Simulation summary

* CaNbO3 [Pnma], (001) surface, 8.2 Å film: DFT (r2SCAN) mean nearest-neighbor separation 2.049 Å, distance between the top and bottom atomic planes of the slab 7.232 Å, minimum nearest-neighbour distance 1.852 Å
* NiAs-type SnCu [P63/mmc], As substituting for Cu, 25% As: optB86b-vdW electronic density of states near the Fermi level (within about 0.4 eV) 0.410 states/eV per atom
* Mg2 Pd1 Sc1(110) surface [F-43m], 4.7 Å film: hybrid DFT (HSE06) electronic density of states near the Fermi level (within about 0.2 eV) 0.744 states/eV per atom
* O4 Ti1 V1(100) surface [Pmma], 7.6 Å film: DFT (PBEsol) (remark: doubtful: the result may have an error that comes from the set-up or the analysis) largest atomic spin magnetic moment 0.862 μB
* Mo2 Re2 S5 Se1 Te2 [Pm]: r2SCAN+D3(BJ) average volume per atom 19.8 Å^3/atom
* alpha-UO3 [P-3m1], neutral U vacancy, 36-atom cell: DFT (r2SCAN) (remark: doubtful) calculated largest E_g near the Fermi energy 1.145 eV; vs experimental value: UO3 (P-3m1): band gap = 2.26 eV (film, UV-vis spectroscopy)
* Ti4NbNi3Ge4 [Pm]: hybrid DFT (HSE06) electronic density of states near the Fermi level (within about 0.4 eV) 0.458 states/eV per atom
* Ga1 In3 S2 Se2 [Cm], neutral point defect S_i, 24-atom cell, from the pure elements: r2SCAN+D3(BJ)-ATM (remark: doubtful: it includes the strain energy of another functional's geometry) defect formation energy 1.09 eV
* silicon carbide [Amm2], neutral point defect Si_C (next to 2 C), 48-atom cell: hybrid DFT (HSE06) (remark: doubtful: a label or description may not fit the structure that was computed) mean outward NN displacement Δr around the defect 0.262 Å
* FeRh2Co [I-4m2], neutral Co vacancy, 32-atom cell: DFT (r2SCAN) (remark: doubtful) cell spin magnetic moment 52.95 μB
* L12 TiIr3(111) surface, 11.1 Å film: OFR2 E_vac − E_F 5.01 eV
* Fe2 Lu1 [P6_3/mmc], neutral point defect H_i, 36-atom cell, Fe-rich: PET-OMat-S (machine-learned potential) defect formation energy -0.10 eV
* Ba2Sr3Pd [Immm], (100) surface, 6.6 Å film: HSEsol (remark: doubtful: it includes the strain energy of another functional's geometry) surface energy σ 0.47 J/m^2
* Hf3 S2 Se1 Te3 [R3], free-standing 2D crystal, 4 layers: rVV10 (remark: doubtful) E_vac − E_F 4.79 eV
* PbO [P4/nmm]: SevenNet-0+D3(BJ) (machine-learned potential) (remark: doubtful: it relaxed to a cell whose proportions differ from the given one's by over 8%) average volume per atom 19.9 Å^3/atom; vs experimental value: volume = 19.68 Å³/atom (77 K, diffraction)
* Ga1 In3 P4(100) surface [I-42m], 5.8 Å film: r2SCAN+D3(BJ)-ATM electron affinity 4.23 eV